Relaxed structures from a DFT study of Ag on Zr's site in Pb2ZrTiO6 (R3m)

They can include metastable forms and reference structures, such as a clean host or a free molecule. Learned potentials proposed many of the starting structures, and made any amorphous part.

A periodic cell (AgO36Pb12Ti6Zr5, charge +2, net moment 1 μB), relaxed in HSE06 with forces of up to 0.19 eV/Å left:
60
Lattice="5.7339 -6.621 -4.7477 -2.867 8.2762 -4.7477 5.7339 6.621 4.7477" pbc="T T T"
O 4.334 2.531 -7.641
Pb 2.578 4.755 -7.261
Ti 2.712 1.621 -6.151
O 4.214 0.848 -5.31
O 7.151 5.595 -5.285
O 1.44 5.736 -5.322
O 5.729 -1.665 -5.22
O 2.77 3.265 -5.234
O 4.433 5.742 -5.195
Pb 5.938 3.344 -4.886
Pb 0.107 3.267 -4.678
Zr 5.561 0.106 -4.026
Zr 2.907 5.009 -3.964
Zr 8.698 5.017 -3.843
O 7.598 -1.986 -2.996
O 4.239 -0.938 -2.919
O 1.345 9.164 -2.896
O 5.628 1.755 -2.798
O 1.351 4.036 -2.81
O 7.026 4.137 -2.816
O 8.506 6.747 -2.841
O 2.717 6.752 -2.833
O 4.141 9.082 -2.754
O 7.302 9.142 -2.797
O 7.205 -0.775 -2.687
O 4.25 4.161 -2.698
Pb 0.069 7.079 -2.608
Pb 8.956 1.806 -2.474
Pb 5.88 6.414 -2.468
Pb 2.876 1.707 -2.373
Pb 3.013 11.515 -2.413
Ti 2.883 -1.685 -1.52
Ti 5.834 3.226 -1.54
Ti 0.051 3.458 -1.433
Ti 2.947 8.229 -1.388
Ti 8.748 -1.603 -1.282
O 2.938 -0.138 -0.661
Pb 3.161 4.87 -0.628
O 5.664 4.961 -0.57
O 1.327 7.536 -0.566
O 1.434 2.506 -0.496
O 7.115 2.469 -0.482
O 10.063 2.473 -0.494
O 4.227 2.578 -0.488
O 7.109 7.439 -0.496
O 4.316 12.312 -0.529
O 8.762 -0.069 -0.375
O 4.173 7.344 -0.437
O 2.8 9.856 -0.435
Pb 5.486 0.087 0.014
Pb 0.153 0.221 -0.003
Pb 8.631 4.839 -0.015
Ag 2.838 1.828 0.805
Zr 8.538 1.551 0.904
Zr 5.704 6.474 0.965
O 8.663 3.323 1.865
O 7.23 5.58 1.883
O 5.641 8.257 1.928
O 4.234 5.544 2.004
O 4.32 10.608 1.984

A periodic cell (AgO36Pb12Ti6Zr5, net moment 1 μB), relaxed in HSE06 with forces of up to 0.14 eV/Å left:
60
Lattice="5.7339 -6.621 -4.7477 -2.867 8.2762 -4.7477 5.7339 6.621 4.7477" pbc="T T T"
O 3.697 2.604 -7.614
Ti 2.855 1.633 -6.12
O 5.742 -1.692 -5.295
O 4.285 0.87 -5.298
O 7.128 5.746 -5.329
O 1.444 5.839 -5.305
O 4.302 5.756 -5.335
O 2.718 3.26 -5.164
Pb 5.88 3.3 -4.82
Pb 2.894 -1.633 -4.722
Pb 0.172 3.26 -4.729
Zr 5.786 0.003 -3.883
Zr 2.948 4.963 -3.869
Zr 8.687 4.971 -3.922
O 1.348 9.085 -2.96
O 7.268 -0.988 -2.882
O 4.27 -0.824 -2.857
O 5.895 1.757 -2.933
O 4.444 4.141 -2.86
O 7.133 4.095 -2.935
O 1.311 4.201 -2.863
O 2.744 6.748 -2.871
O 8.464 6.665 -2.854
O 7.185 9.03 -2.838
O 4.131 9.074 -2.849
Pb 5.734 -3.218 -2.455
Pb 8.622 1.841 -2.456
Pb 5.982 6.516 -2.456
Pb 0.276 6.584 -2.485
Pb 2.883 1.577 -2.389
Ti 2.83 -1.727 -1.482
Ti -0.018 3.298 -1.468
Ti 5.788 3.336 -1.542
Ti 8.578 -1.577 -1.441
Ti 2.993 8.201 -1.441
O 4.507 2.454 -0.699
O 2.869 0.009 -0.555
O 1.491 2.528 -0.581
O 7.303 2.526 -0.594
O 5.837 4.977 -0.566
O 1.439 7.412 -0.607
O 2.756 9.878 -0.572
O 8.639 -0.048 -0.498
O 10.116 2.412 -0.513
O 4.278 7.447 -0.482
O 7.131 7.421 -0.526
O 4.374 12.418 -0.486
Pb 5.503 0.052 -0.051
Pb 11.337 0.002 -0.037
Pb 2.832 4.786 -0.012
Ag 2.751 1.587 0.751
Zr 8.507 1.673 0.915
Zr 5.732 6.554 0.934
O 2.936 3.256 1.788
O 8.667 3.419 1.901
O 4.226 5.635 1.906
O 7.306 5.761 1.901
O 5.828 8.343 1.891
O 4.318 10.588 1.933
Pb 5.328 3.105 2.195

A periodic cell (AgO36Pb12Ti6Zr5, charge -3), relaxed in HSE06:
60
Lattice="5.7339 -6.621 -4.7477 -2.867 8.2762 -4.7477 5.7339 6.621 4.7477" pbc="T T T"
O 3.992 2.526 -7.57
Ti 2.863 1.65 -6.252
O 5.749 -1.66 -5.266
O 4.358 0.88 -5.341
O 2.834 3.294 -5.293
O 4.272 5.83 -5.284
O 7.128 5.789 -5.311
O 1.365 5.828 -5.208
Pb 5.791 3.326 -4.766
Pb 0.039 3.317 -4.724
Pb 2.878 8.244 -4.683
Zr 5.65 -0.023 -3.88
Zr 2.89 4.938 -3.89
Zr 8.63 5.024 -3.883
O 5.852 1.78 -2.97
O 4.445 4.059 -2.961
O 4.137 -0.876 -2.864
O 1.367 4.097 -2.863
O 7.114 4.117 -2.933
O 8.668 6.712 -2.85
O 4.177 9.101 -2.905
O 7.208 -0.67 -2.827
O 3.095 6.606 -2.829
O 1.586 8.61 -2.78
O 7.105 8.99 -2.745
Pb 6.05 -3.509 -2.536
Pb 8.381 1.534 -2.474
Pb 5.682 6.663 -2.432
Pb 0.081 6.768 -2.441
Pb 2.812 1.705 -2.232
Ti 2.944 -1.708 -1.52
Ti 8.624 -1.668 -1.463
Ti -0.087 3.346 -1.492
Ti 5.749 3.342 -1.544
Ti 2.855 8.276 -1.465
O 4.386 2.492 -0.757
O 2.658 -0.117 -0.667
O 8.511 0.041 -0.561
O 1.297 2.47 -0.649
O 7.18 2.528 -0.598
O 5.747 4.97 -0.605
O 4.379 7.45 -0.598
O 2.844 9.885 -0.552
O 4.268 12.327 -0.629
O 10.033 2.522 -0.506
O 1.513 7.328 -0.51
O 7.217 7.376 -0.519
Pb 0.356 0.185 -0.067
Pb 8.452 4.944 -0.044
Pb 2.764 4.963 0.04
Zr 8.661 1.61 0.858
Zr 5.688 6.648 0.864
Ag 3.164 1.776 1.06
O 7.124 5.604 1.817
O 4.402 10.729 1.848
O 8.472 3.384 1.854
O 2.56 3.667 1.937
O 4.169 5.768 1.866
O 5.717 8.375 1.859
Pb 5.944 3.361 2.274

A periodic cell (AgO36Pb12Ti6Zr5, charge -3), relaxed in HSE06 with forces of up to 0.14 eV/Å left:
60
Lattice="5.7339 -6.621 -4.7477 -2.867 8.2762 -4.7477 5.7339 6.621 4.7477" pbc="T T T"
Pb 2.903 1.66 -9.444
O 4.171 1.88 -7.541
Ti 2.884 1.628 -6.204
O 1.44 5.677 -5.376
O 5.783 -1.653 -5.321
O 2.946 3.264 -5.321
O 4.332 5.785 -5.342
O 7.156 5.755 -5.3
O 4.178 0.67 -5.217
Pb 2.984 -1.672 -4.776
Pb 5.676 3.301 -4.714
Zr 5.781 0.003 -3.882
Zr 2.864 5.001 -3.898
Zr 8.567 4.959 -3.89
O 4.358 -1.046 -2.913
O 7.312 -0.826 -2.881
O 5.688 1.737 -2.894
O 7.072 4.008 -2.904
O 1.361 4.08 -2.929
O 4.391 4.14 -2.902
O 2.753 6.718 -2.898
O 7.339 9.171 -2.912
O 8.281 6.605 -2.811
O 1.783 9.192 -2.823
O 4.407 8.95 -2.728
Pb 5.532 -3.276 -2.478
Pb 8.812 1.536 -2.473
Pb 0 6.695 -2.463
Pb 5.749 6.661 -2.444
Pb 2.895 1.705 -2.214
Ti 2.789 -1.701 -1.519
Ti 8.584 -1.657 -1.478
Ti 5.807 3.311 -1.488
Ti -0.013 3.361 -1.534
Ti 2.879 8.281 -1.503
O 3.077 -0.116 -0.655
O 1.313 2.45 -0.721
O 4.394 2.517 -0.645
O 10.002 2.552 -0.602
O 1.365 7.504 -0.609
O 7.039 7.53 -0.603
O 8.703 0.02 -0.545
O 7.134 2.468 -0.502
O 5.758 4.957 -0.534
O 4.225 7.325 -0.547
O 2.93 9.887 -0.512
O 4.33 12.494 -0.471
Pb 5.378 0.175 -0.066
Pb 2.964 4.963 -0.007
Pb 5.713 9.95 -0.034
Zr 8.559 1.605 0.86
Zr 5.791 6.623 0.862
Ag 2.499 1.798 1.23
O 5.603 8.428 1.783
O 8.663 3.384 1.853
O 3.194 3.706 1.876
O 7.338 5.783 1.871
O 4.267 5.963 1.948
O 4.389 10.814 1.862
Pb 5.421 3.134 2.191

A periodic cell (AgO36Pb12Ti6Zr5, charge +4, net moment 1 μB), relaxed in DD-RSH-CAM with forces of up to 0.12 eV/Å left:
60
Lattice="5.7339 -6.621 -4.7477 -2.867 8.2762 -4.7477 5.7339 6.621 4.7477" pbc="T T T"
O 1.446 2.815 -7.608
O 4.005 2.37 -7.494
Pb 2.901 4.575 -7.089
Ti 2.961 1.541 -6.116
O 1.42 5.646 -5.422
O 7.135 5.719 -5.35
O 5.858 -1.624 -5.322
O 4.216 0.739 -5.17
O 2.924 3.305 -5.203
O 4.291 5.979 -5.106
Pb 5.955 3.094 -4.986
Pb 2.895 7.979 -4.938
Pb 0.113 3.304 -4.778
Pb 5.63 -6.351 -4.736
Zr 5.723 -0.044 -3.808
Zr 2.962 4.857 -3.769
Zr 8.667 5.091 -3.831
O 7.103 4.034 -3.027
O 5.746 1.746 -2.909
O 1.309 4.133 -2.903
O 2.573 6.781 -2.894
O 4.231 8.785 -2.918
O 4.284 -1.059 -2.836
O 7.423 -0.756 -2.849
O 1.614 -0.678 -2.819
O 8.059 -3.306 -2.736
O 8.372 6.708 -2.736
O 4.325 4.076 -2.586
Pb 8.561 1.617 -2.473
Pb 5.903 6.667 -2.451
Pb 2.568 1.555 -2.409
Pb 0.198 6.447 -2.45
Ti 5.954 3.44 -1.759
Ti 2.967 -1.582 -1.476
Ti -0.117 3.312 -1.492
Ti 3.034 8.15 -1.499
Ti 8.528 -1.666 -1.392
O 2.798 10.022 -0.951
O 1.263 2.44 -0.689
O 7.181 2.422 -0.739
O 6.046 4.966 -0.658
O 1.367 7.654 -0.661
O 8.718 -0.016 -0.589
O 3.071 -0.104 -0.488
O 9.961 2.567 -0.535
O 4.212 7.327 -0.482
O 7.087 7.567 -0.529
O 4.219 12.549 -0.53
O 4.375 2.556 0.037
Pb 2.654 4.709 0.033
Pb 8.569 4.937 -0.033
Zr 8.387 1.663 0.831
Zr 5.764 6.578 0.833
Ag 2.708 1.482 0.978
O 5.134 2.162 0.994
O 4.543 5.162 1.817
O 7.902 3.388 1.85
O 5.682 8.315 1.856
O 4.34 10.738 1.867
Pb 5.852 3.636 2.579

A periodic cell (AgO36Pb12Ti6Zr5, charge +2, net moment 1 μB), relaxed in DD-RSH-CAM with forces of up to 0.17 eV/Å left:
60
Lattice="5.7339 -6.621 -4.7477 -2.867 8.2762 -4.7477 5.7339 6.621 4.7477" pbc="T T T"
O 4.344 2.536 -7.668
Pb 2.581 4.744 -7.253
Ti 2.701 1.617 -6.146
O 4.212 0.869 -5.315
O 2.763 3.265 -5.251
O 7.167 5.619 -5.27
O 1.446 5.728 -5.345
O 5.726 -1.658 -5.233
O 4.452 5.747 -5.185
Pb 5.927 3.355 -4.842
Pb 0.105 3.272 -4.667
Zr 5.549 0.106 -4.035
Zr 2.907 5.017 -3.964
Zr 8.704 5.014 -3.834
O 7.608 -1.918 -2.957
O 4.222 -0.942 -2.94
O 1.34 9.144 -2.927
O 5.632 1.77 -2.822
O 1.347 4.025 -2.825
O 7.025 4.142 -2.817
O 2.702 6.734 -2.835
O 8.51 6.743 -2.831
O 4.138 9.062 -2.752
O 7.304 9.132 -2.798
O 7.196 -0.727 -2.671
O 4.236 4.163 -2.695
Pb 0.075 7.089 -2.589
Pb 2.862 1.721 -2.366
Pb 8.963 1.803 -2.444
Pb 5.897 6.409 -2.445
Pb 3.007 11.547 -2.382
Ti 2.885 -1.693 -1.533
Ti 5.829 3.213 -1.535
Ti 0.046 3.463 -1.433
Ti 2.944 8.24 -1.385
Ti 8.763 -1.594 -1.263
O 2.949 -0.157 -0.679
Pb 3.182 4.89 -0.637
O 5.651 4.947 -0.573
O 1.311 7.552 -0.586
O 1.439 2.498 -0.522
O 7.117 2.468 -0.487
O 10.069 2.493 -0.497
O 4.236 2.56 -0.519
O 7.103 7.432 -0.501
O 4.321 12.307 -0.533
O 8.784 -0.05 -0.383
O 4.155 7.321 -0.445
O 2.806 9.85 -0.442
Pb 5.467 0.069 0.018
Pb 0.155 0.213 0.013
Pb 8.639 4.814 0
Ag 2.842 1.821 0.787
Zr 8.524 1.535 0.92
Zr 5.702 6.471 0.973
O 8.671 3.311 1.86
O 7.214 5.552 1.883
O 5.634 8.246 1.922
O 4.247 5.542 2.023
O 4.332 10.606 1.978

A periodic cell (AgO36Pb12Ti6Zr5, net moment 1 μB), relaxed in DD-RSH-CAM with forces of up to 0.14 eV/Å left:
60
Lattice="5.7339 -6.621 -4.7477 -2.867 8.2762 -4.7477 5.7339 6.621 4.7477" pbc="T T T"
O 3.701 2.578 -7.572
Ti 2.829 1.627 -6.1
O 5.754 -1.69 -5.308
O 4.265 0.873 -5.298
O 7.121 5.747 -5.341
O 1.437 5.842 -5.317
O 4.297 5.771 -5.336
O 2.713 3.264 -5.173
Pb 5.878 3.293 -4.807
Pb 2.886 -1.632 -4.701
Pb 0.173 3.259 -4.706
Zr 5.787 0.002 -3.888
Zr 2.953 4.959 -3.87
Zr 8.696 4.979 -3.913
O 5.909 1.76 -2.952
O 1.341 9.083 -2.979
O 7.265 -0.992 -2.883
O 4.274 -0.83 -2.873
O 4.459 4.146 -2.878
O 7.145 4.086 -2.95
O 1.318 4.203 -2.871
O 2.741 6.75 -2.872
O 8.454 6.666 -2.852
O 7.198 9.035 -2.844
O 4.134 9.069 -2.849
Pb 0.284 6.589 -2.469
Pb 5.718 -3.216 -2.417
Pb 2.891 1.575 -2.367
Pb 8.624 1.851 -2.437
Pb 5.972 6.511 -2.423
Ti 5.802 3.338 -1.556
Ti 2.817 -1.726 -1.477
Ti -0.017 3.3 -1.471
Ti 8.572 -1.57 -1.441
Ti 2.998 8.199 -1.437
O 4.527 2.457 -0.74
O 2.877 0.007 -0.578
O 1.49 2.533 -0.59
O 7.307 2.525 -0.6
O 5.843 4.974 -0.583
O 1.447 7.41 -0.616
O 2.753 9.874 -0.587
O 8.646 -0.045 -0.507
O 10.121 2.418 -0.526
O 4.283 7.447 -0.487
O 7.115 7.42 -0.523
O 4.369 12.418 -0.49
Pb 11.308 0 -0.013
Pb 5.507 0.06 -0.029
Pb 2.83 4.776 0.013
Ag 2.766 1.595 0.728
Zr 8.502 1.677 0.922
Zr 5.728 6.552 0.943
O 2.945 3.245 1.78
O 8.664 3.423 1.895
O 4.221 5.637 1.908
O 7.302 5.753 1.895
O 5.822 8.342 1.89
O 4.33 10.593 1.925
Pb 5.315 3.099 2.217

A periodic cell (AgO36Pb12Ti6Zr5, charge -3), relaxed in DD-RSH-CAM with forces of up to 0.13 eV/Å left:
60
Lattice="5.7339 -6.621 -4.7477 -2.867 8.2762 -4.7477 5.7339 6.621 4.7477" pbc="T T T"
O 3.991 2.512 -7.555
Pb 3.215 4.752 -7.262
Ti 2.851 1.645 -6.249
O 5.748 -1.654 -5.28
O 4.342 0.868 -5.345
O 2.844 3.287 -5.301
O 4.284 5.824 -5.287
O 7.137 5.79 -5.315
O 1.367 5.824 -5.225
Pb 0.041 3.325 -4.694
Pb 5.793 3.327 -4.745
Pb 2.883 8.234 -4.638
Zr 5.635 -0.023 -3.878
Zr 2.891 4.927 -3.896
Zr 8.63 5.035 -3.877
O 5.846 1.778 -2.978
O 4.454 4.072 -2.973
O 4.131 -0.893 -2.874
O 1.364 4.096 -2.878
O 7.117 4.111 -2.947
O 3.089 6.605 -2.852
O 4.198 9.088 -2.9
O 7.208 -0.665 -2.848
O 8.661 6.71 -2.849
O 1.612 8.624 -2.763
O 7.119 9.002 -2.76
Pb 8.362 1.527 -2.457
Pb 5.674 6.654 -2.416
Pb 0.093 6.786 -2.406
Pb 2.817 1.704 -2.207
Ti 5.751 3.35 -1.554
Ti 2.945 -1.726 -1.528
Ti -0.103 3.35 -1.498
Ti 2.866 8.279 -1.452
Ti 8.633 -1.663 -1.448
O 4.384 2.52 -0.772
O 2.658 -0.132 -0.69
O 1.272 2.467 -0.662
O 8.513 0.045 -0.569
O 7.171 2.53 -0.617
O 5.756 4.976 -0.627
O 4.369 7.427 -0.6
O 2.861 9.882 -0.557
O 4.271 12.325 -0.636
O 10.025 2.536 -0.517
O 1.503 7.34 -0.52
O 7.199 7.384 -0.531
Pb 0.371 0.19 -0.046
Pb 8.443 4.945 -0.018
Pb 2.752 4.966 0.08
Zr 8.67 1.607 0.856
Zr 5.681 6.65 0.874
Ag 3.151 1.768 1.027
O 8.462 3.38 1.849
O 7.112 5.596 1.8
O 4.405 10.74 1.841
O 4.167 5.769 1.867
O 5.701 8.38 1.851
O 2.572 3.679 1.958
Pb 5.956 3.36 2.286

A periodic cell (AgO36Pb12Ti6Zr5, charge -3), relaxed in DD-RSH-CAM with forces of up to 0.10 eV/Å left:
60
Lattice="5.7339 -6.621 -4.7477 -2.867 8.2762 -4.7477 5.7339 6.621 4.7477" pbc="T T T"
Pb 2.869 1.63 -9.373
O 4.129 2.005 -7.488
Ti 2.872 1.655 -6.186
O 1.467 5.714 -5.383
O 5.709 -1.632 -5.348
O 2.88 3.27 -5.301
O 4.343 5.785 -5.304
O 7.184 5.819 -5.288
O 4.22 0.724 -5.227
Pb 3.008 -1.676 -4.76
Pb 5.658 3.31 -4.687
Zr 5.794 0.002 -3.874
Zr 8.564 4.944 -3.903
Zr 2.848 5.018 -3.874
O 1.308 4.12 -2.961
O 4.354 -1.029 -2.933
O 7.292 -0.859 -2.866
O 5.734 1.744 -2.907
O 4.358 4.094 -2.904
O 7.041 4.059 -2.914
O 2.808 6.707 -2.861
O 7.276 9.094 -2.893
O 8.389 6.604 -2.832
O 4.355 8.99 -2.761
O 1.744 9.12 -2.816
Pb 5.518 -3.267 -2.454
Pb 2.526 11.357 -2.516
Pb 8.839 1.548 -2.44
Pb 5.749 6.666 -2.397
Pb -0.054 6.783 -2.413
Pb 2.9 1.725 -2.213
Ti 2.782 -1.714 -1.536
Ti 8.576 -1.669 -1.454
Ti 5.828 3.319 -1.496
Ti -0.013 3.384 -1.546
Ti 2.882 8.256 -1.513
O 1.36 2.554 -0.762
O 3.062 -0.128 -0.689
O 4.441 2.474 -0.66
O 8.698 0.041 -0.57
O 10.035 2.533 -0.609
O 5.721 4.957 -0.561
O 4.273 7.374 -0.562
O 1.4 7.467 -0.596
O 7.084 7.458 -0.594
O 7.169 2.505 -0.525
O 2.876 9.896 -0.549
O 4.363 12.445 -0.484
Pb 5.354 0.167 -0.063
Pb 5.71 9.956 -0.012
Pb 2.966 4.946 0.066
Zr 8.542 1.603 0.859
Zr 5.812 6.616 0.872
Ag 2.57 1.763 1.052
O 5.649 8.403 1.791
O 4.362 10.734 1.835
O 8.725 3.375 1.851
O 3.162 3.676 1.95
O 7.329 5.732 1.866
O 4.237 5.956 1.886

A periodic cell (AgO36Pb12Ti6Zr5, atomic moments summing to 1 μB), relaxed in r2SCAN with forces of up to 0.19 eV/Å left:
60
Lattice="5.7339 -6.621 -4.7477 -2.867 8.2762 -4.7477 5.7339 6.621 4.7477" pbc="T T T"
O 4.157 2.673 -7.683
O 2.992 0.147 -7.609
Ti 2.817 1.615 -6.217
O 5.621 -1.653 -5.271
O 4.371 0.994 -5.318
O 2.76 3.321 -5.3
O 4.361 5.7 -5.281
O 1.436 5.882 -5.258
O 7.195 5.929 -5.231
Pb 5.708 3.25 -4.865
Pb 0.034 3.372 -4.773
Zr 5.72 -0.021 -3.87
Zr 2.86 4.994 -3.874
Zr 8.601 4.998 -3.89
O 3.024 -3.224 -2.872
O 4.138 -0.749 -2.854
O 5.871 1.795 -2.874
O 1.301 8.886 -2.937
O 7.202 -0.905 -2.836
O 0.171 1.748 -2.816
O 4.316 4.03 -2.835
O 1.296 4.194 -2.847
O 7.011 4.285 -2.787
O 2.947 6.76 -2.832
O 7.214 9.011 -2.811
O 4.088 9.207 -2.843
Pb 5.774 -3.454 -2.511
Pb 8.586 1.556 -2.454
Pb 5.743 6.512 -2.472
Pb 0.039 6.827 -2.508
Pb 2.841 1.683 -2.412
Ti 2.875 -1.698 -1.524
Ti 8.578 -1.651 -1.456
Ti 5.768 3.334 -1.533
Ti -0.063 3.372 -1.522
Ti 2.921 8.278 -1.449
O 2.628 -0.041 -0.654
O 5.557 4.981 -0.555
O 1.454 7.422 -0.56
O 8.451 0.028 -0.53
O 4.39 2.32 -0.54
O 10.114 2.401 -0.522
O 7.212 2.61 -0.531
O 1.556 2.678 -0.528
O 7.232 7.337 -0.548
O 4.329 7.597 -0.497
O 2.679 9.95 -0.541
O 4.356 12.273 -0.536
Pb 0.101 0.059 -0.08
Pb 5.614 0.075 -0.057
Pb 2.835 4.893 -0.05
Pb 8.604 4.912 -0.031
Ag 2.86 1.712 0.763
Zr 8.587 1.616 0.892
Zr 5.725 6.617 0.916
O 3.131 3.547 1.88
O 7.15 5.568 1.862
O 4.31 10.589 1.91
O 4.15 5.929 1.958
Pb 5.651 3.287 2.264

A periodic cell (AgO36Pb12Ti6Zr5, charge -2, atomic moments summing to 1 μB), relaxed in r2SCAN with forces of up to 0.11 eV/Å left:
60
Lattice="5.7339 -6.621 -4.7477 -2.867 8.2762 -4.7477 5.7339 6.621 4.7477" pbc="T T T"
O 3.06 0.127 -7.625
O 4.124 2.611 -7.618
Ti 2.866 1.631 -6.228
O 5.604 -1.654 -5.273
O 4.434 0.966 -5.336
O 2.841 3.299 -5.289
O 4.379 5.715 -5.26
O 7.228 5.848 -5.339
O 1.454 5.92 -5.218
Pb 5.707 3.3 -4.805
Zr 5.724 -0.018 -3.867
Zr 2.866 4.944 -3.894
Zr 8.591 5.013 -3.89
O 4.113 -0.767 -2.87
O 5.886 1.762 -2.897
O 4.344 3.945 -2.885
O 1.279 4.224 -2.867
O 7.059 4.18 -2.873
O 4.197 9.163 -2.874
O 7.164 -0.876 -2.788
O 3.194 6.613 -2.801
O 1.579 8.625 -2.801
O 7.205 8.974 -2.776
Pb 6.082 -3.436 -2.542
Pb 8.538 1.666 -2.457
Pb 5.631 6.63 -2.483
Pb 0.051 6.738 -2.487
Pb 2.82 1.658 -2.334
Ti 2.943 -1.707 -1.526
Ti 8.631 -1.641 -1.489
Ti 5.744 3.31 -1.521
Ti -0.046 3.366 -1.533
Ti 2.857 8.26 -1.477
O 1.377 2.589 -0.668
O 2.642 -0.079 -0.634
O 4.427 2.364 -0.58
O 10.052 2.418 -0.573
O 7.224 2.572 -0.569
O 5.62 4.967 -0.599
O 4.47 7.567 -0.588
O 4.348 12.257 -0.606
O 8.5 0.006 -0.536
O 1.574 7.275 -0.482
O 7.321 7.323 -0.498
O 2.789 9.9 -0.544
Pb 0.25 0.13 -0.07
Pb 5.688 9.924 -0.063
Pb 5.758 0.041 -0.006
Pb 2.821 4.884 -0.017
Pb 8.566 4.947 -0.043
Zr 8.679 1.631 0.878
Ag 2.995 1.656 0.888
Zr 5.713 6.619 0.862
O 7.128 5.562 1.849
O 4.304 10.596 1.831
O 8.659 3.4 1.863
O 2.753 3.538 1.907
O 4.148 5.835 1.87
O 5.828 8.368 1.85
Pb 5.841 3.344 2.283
